Cd₂ZnS₃ (P3m1, no. 156)
functional: PBEsol
remark: without LO-TO splitting
ω_max(Γ): 325 cm-1

Li2ScGaSe4 (I-4)
functional: MACE-MPA-0 (machine-learned potential)
remark: without LO-TO splitting
ω_max(Γ): 300 cm-1

ScPtAgIn (F4̄3m, no. 216)
functional: HSE12
remark: without LO-TO splitting
ω_max(Γ): 216 cm-1

Mg₂GeO₄ (Imma, no. 74), +1% uniaxial strain along [001]
functional: PET-OMat-S (machine-learned potential)
remark: without LO-TO splitting
ω_max(Γ): 749 cm-1
lab value: unstrained Mg2GeO4 (Fd-3m): highest zone-centre phonon = 777 cm⁻¹ (powder, Raman)

rhombohedral ScCuO₂
functional: LDA
remark: without LO-TO splitting
ω_max(Γ): 719 cm-1

Ru₂Co₃Ag (P4/mmm, no. 123)
functional: MACE-MPA-0 (machine-learned potential)
remark: without LO-TO splitting
ω_max(Γ): 198 cm-1

ordered AgGaS₁.₅Te₀.₅ (C2, no. 5), +3% biaxial strain in the (001) plane, other dimensions held
functional: PBEsol
remark: without LO-TO splitting
ω_max(Γ): 302 cm-1

ordered YHf₀.₅Ti₁.₅Ir₂ (C222, no. 21)
functional: r2SCAN
remark: without LO-TO splitting
ω_max(Γ): 321 cm-1

CdPb3Sn2S6 (Pm)
functional: PBEsol
remark: without LO-TO splitting
ω_max(Γ): 245 cm-1

RbNbS₃ (Amm2, no. 38)
functional: PBEsol
remark: without LO-TO splitting
ω_max(Γ): 402 cm-1

Y₂S₃ (C2/m, no. 12)
functional: r2SCAN
remark: without LO-TO splitting
ω_max(Γ): 311 cm-1

cubic BaZrO₃, +4.5% shear strain between [110] and [001]
functional: r2SCAN
remark: without LO-TO splitting
ω_max(Γ): 509 cm-1
lab value: unstrained BaZrO3 (cubic perovskite, Pm-3m): highest zone-centre phonon = 516 cm⁻¹ (single crystal, infrared reflectivity with Kramers-Kronig analysis)

SrPd₂Zn (R3̄m, no. 166)
functional: PBEsol
remark: without LO-TO splitting
ω_max(Γ): 215 cm-1

ScInSb₂Te₆ (R3m, no. 160)
functional: rVV10
remark: without LO-TO splitting
ω_max(Γ): 210 cm-1

Ti5MoC3N3 (P3m1)
functional: PET-MAD-S 1.6 (machine-learned potential)
remark: without LO-TO splitting
ω_max(Γ): 660 cm-1

ordered Zn₀.₂₅Hg₀.₇₅Te (R3m, no. 160)
functional: Stillinger-Weber (force field)
remark: without LO-TO splitting
ω_max(Γ): 262 cm-1

BaRuNiGe2 (I-4m2)
functional: PBEsol
remark: without LO-TO splitting
ω_max(Γ): 290 cm-1

BCl (P4₂/nmc, no. 137), at 1.5 GPa
functional: rVV10
remark: without LO-TO splitting
ω_max(Γ): 1353 cm-1
lab value: BCl (P42/nmc) at ambient pressure: highest zone-centre phonon = 1302 cm⁻¹ (Raman and infrared spectroscopy)

Cd₂OTe (P3m1, no. 156), at 1 GPa
functional: r2SCAN
remark: without LO-TO splitting
ω_max(Γ): 424 cm-1

CuAu-type CuInS₂, -1% biaxial strain in the (001) plane
functional: PBEsol
remark: without LO-TO splitting
ω_max(Γ): 308 cm-1
lab value: unstrained CuInS2 (I-42d): highest zone-centre phonon = 328 cm⁻¹ (infrared spectroscopy)

Cs₃Rb₂CuSb₂ (R3̄m, no. 166)
functional: r2SCAN+D3(BJ)-ATM
remark: without LO-TO splitting
ω_max(Γ): 235 cm-1

InAl₂P₂Sb (Cm, no. 8)
functional: r2SCAN
remark: without LO-TO splitting
ω_max(Γ): 435 cm-1

Heusler Ru₂MnGa (Fm3̄m, no. 225)
functional: PBEsol
remark: not the ground state; without LO-TO splitting
ω_max(Γ): 245 cm-1

Mn₄CP (I422, no. 97)
functional: SevenNet-l3i5 (machine-learned potential)
remark: without LO-TO splitting
ω_max(Γ): 485 cm-1

Ag₂SiS₃ (Cc, no. 9), -3% uniaxial strain along [010]
functional: r2SCAN
remark: without LO-TO splitting
ω_max(Γ): 580 cm-1

MgPb₂Fe₂S₅ (R3m, no. 160)
functional: PET-OMat-S (machine-learned potential)
remark: without LO-TO splitting
ω_max(Γ): 282 cm-1

beta-ZnMoO₄, +1.5% uniaxial strain along [001]
functional: MACE-MPA-0 (machine-learned potential)
remark: without LO-TO splitting
ω_max(Γ): 816 cm-1
lab value: unstrained ZnMoO4 (P2/c): highest zone-centre phonon = 878 cm⁻¹ (powder, FT-Raman)

RhAg2Ga (P4/mmm)
functional: PET-MAD-S 1.6 (machine-learned potential)
remark: without LO-TO splitting
ω_max(Γ): 213 cm-1

TiTaAlN (P6̄m2, no. 187)
functional: PBEsol
remark: without LO-TO splitting
ω_max(Γ): 594 cm-1

β-NiMn
functional: PBEsol
remark: without LO-TO splitting
ω_max(Γ): 260 cm-1

NbCo₃Al₂ (P4/mmm, no. 123), at 10 GPa
functional: HSEsol
remark: without LO-TO splitting
ω_max(Γ): 435 cm-1

Ba2Sc2O5 (P4/mmm)
functional: r2SCAN
remark: without LO-TO splitting
ω_max(Γ): 740 cm-1